According to hybrid DFT (HSE06), In5Al3As4Sb4 in R3m, #160 has a volume of 29.5 Å³/atom.

At the rVV10 level, ZnSnSeTe in P3m1, #156 shows a shear modulus (Hill average) of 11.62 GPa, a Young's modulus (Hill average) of 30.76 GPa, an elastic constant C11 of 58.37 GPa, an elastic constant C12 of 27.00 GPa, an elastic constant C13 of 14.58 GPa and an elastic constant C33 of 41.17 GPa.

According to DFT-PBEsol, LaCoPb2 in Cmcm, #63 has a density of states within about 0.2 eV of the Fermi level of 0.682 states/eV per atom.

At the r2SCAN+D3(BJ) level, NS2 in P4_2nm, #102 (under an applied pressure of 2 GPa) shows a lattice constant a of 10.82 Å, a lattice constant c of 3.591 Å, a density of 2.470 g/cm³, a mean distance to the nearest neighbour of 1.671 Å, a shortest distance from N to its first shell of neighbours of 1.559 Å and a longest distance from N to its first shell of neighbours of 1.644 Å. As measured, NS2 (P42nm) at ambient pressure has a = 11.25, c = 3.836 Å (single crystal, single-crystal X-ray diffraction). As measured, NS2 (phase not stated) at ambient pressure has a density of 2.21 g/cm³.

At the TM level, Pb4Ge7C5 in Pm, #6 (under an applied pressure of 10 GPa) shows a density of states within about 0.4 eV of the Fermi level of 0.270 states/eV per atom.

At the mBEEF level, YCr2Si2 in I4/mmm, #139 shows a net magnetic moment of 0.00 μB/atom.

According to DFT-PBEsol, H4MnP3NS6 in R3, #146 has a shear modulus (Hill average) of 12.48 GPa, a Young's modulus (Hill average) of 31.72 GPa, an elastic constant C11 of 64.43 GPa, an elastic constant C12 of 18.78 GPa, an elastic constant C13 of 9.68 GPa and an elastic constant C33 of 25.80 GPa.

According to DFT (LDA), Sr2PtAuGa12 in I4/mmm, #139 (under biaxial strain of +1% in the (100) plane) has a density of states within about 0.4 eV of the Fermi level of 0.294 states/eV per atom.

At the optPBE-vdW level, La2Ir3CuIn4 in P-4m2, #115 shows a density of states within about 0.2 eV of the Fermi level of 0.667 states/eV per atom.

According to DFT-PBEsol, Cs2AgAuS2 in P-6m2, #187 (50% unlike-species pairs, P-6m2 ordering) has a density of 6.261 g/cm³, a mean distance to the nearest neighbour of 2.852 Å, a lattice constant a of 8.615 Å and a lattice constant c of 10.48 Å.

At the hybrid DFT (HSE06) level, ZrNbSe2Te2 in P-3m1, #164 shows a density of states within about 0.2 eV of the Fermi level of 0.445 states/eV per atom.

At the DFT (r2SCAN) level, YbScRh2Te2 in P-4m2, #115 (under biaxial strain of +0.5% in the (001) plane) (remark: doubtful: two programs disagree under PBEsol) shows a density of states within about 0.2 eV of the Fermi level of 0.542 states/eV per atom.